PdCo (P3m1, no. 156) by PBE → magnetic moment 1.07 μB/atom; vs measured: PdCo (Fm-3m): saturation moment per atom 1.16 μB (extrapolated to 0 K and infinite field, magnetic induction)
orthorhombic magnesium silicon nitride by LDA → theoretical lowest direct bandgap 4.742 eV; vs measured: MgSiN2 (Pna21): smallest direct gap 6.35 eV (film, optical transmittance)
Ba2HgCuO4 (P4/mmm, no. 123) by optB88-vdW → electronic density of states near the Fermi level (within about 0.2 eV) 0.088 states/eV per atom
ZrPtSi (F-43m, no. 216), -0.5% isotropic strain within the (001) plane by HSE03 → theoretical Eg 1.55 eV